With MACE-MPA-0 (machine-learned potential), we obtain for Hf2WTiC4 (C2/m) an energy of formation of -0.76 eV per atom.
Calculations on a sheet of Sn3GeO4 (P21) (1 layer) with rev-vdW-DF2 yield an energy of formation of -1.27 eV per atom.
Calculations on GaAl4Sb5 (R3m) with PET-MAD-S 1.6+D3(BJ) (machine-learned potential) yield an energy of formation of -0.22 eV per atom.
With DFT-PBE, we obtain for Sn2Si3CGe4 (Imm2) an energy of formation of 0.29 eV per atom.
Calculations on CaSb2 (P2_1/m) with DFT-r2SCAN yield an energy of formation of -0.72 eV per atom.
With DFT-PBE, we obtain for SnGeSi4 (Imm2) an energy of formation of 0.10 eV per atom.
With DFT-PBEsol, we obtain for Na3In (I4/mmm) an energy of formation of -0.05 eV per atom.
Measurements on LaPb3 (Pm-3m) find a formation enthalpy of -229.3 kJ/mol, or -0.5941 eV/atom (300 K, direct isoperibol calorimetry). Calculations on L12 LaPb3 (Pm-3m) with revPBE yield an energy of formation of -0.41 eV per atom.
With DFT (LDA), we obtain for Pb5S4Se (I4/mmm) an energy of formation of -0.59 eV per atom.
Calculations on a 2D sheet of Bi4Sb2Te9 (Cm) (1 layer) with PBE+D3(BJ) yield an energy of formation of -0.11 eV per atom.
With DFT-PBEsol, we obtain for HfZrSnGeO8 (Pmmm) an energy of formation of -2.61 eV per atom.
Calculations on a 2D sheet of Al6Te3SeS2 with DFT-r2SCAN yield an energy of formation of -0.64 eV per atom.
Calculations on PtCu2Al2 (C2/m) with PET-OMat-S (machine-learned potential) yield an energy of formation of -0.51 eV per atom.
With DFT-PBEsol, we obtain for AgAuCu2In8 (P422) an energy of formation of -0.08 eV per atom.
With PW91, we obtain for Sr2HfRuO6 (I4/m) an energy of formation of -2.82 eV per atom.
With DFT (LDA), we obtain for In2ScAlN4 (Cm) an energy of formation of -0.98 eV per atom.
With PBE+D3(BJ), we obtain for a 2D sheet of VSn2S6 (C2/m) (1 layer) an energy of formation of -0.50 eV per atom.
Calculations on Li6AgZn (R-3m) with DFT-PBEsol yield an energy of formation of -0.10 eV per atom.
Calculations on PtGe2 (Pnnm) with PET-OMat-S (machine-learned potential) yield an energy of formation of -0.35 eV per atom.
Calculations on a 2D sheet of Ni2PClBr2 (Pmm2) (1 layer) with DFT (LDA) (remark: doubtful: it includes the strain energy of another functional's geometry) yield an energy of formation of -0.40 eV per atom.
With PET-OMAD-S (machine-learned potential), we obtain for CuPt-ordered InGaAs2 (R3m) an energy of formation of -0.23 eV per atom.
Calculations on a 2D sheet of Ga6Te5Se with revPBE+D3(BJ) (remark: doubtful: it includes the strain energy of another functional's geometry) yield an energy of formation of -0.23 eV per atom.
With MACE-MPA-0 (machine-learned potential), we obtain for Fe3Ni2 (R-3m) an energy of formation of 0.03 eV per atom.
With PET-OMAD-S (machine-learned potential), we obtain for KNa5Sb2 (P3m1) an energy of formation of -0.42 eV per atom.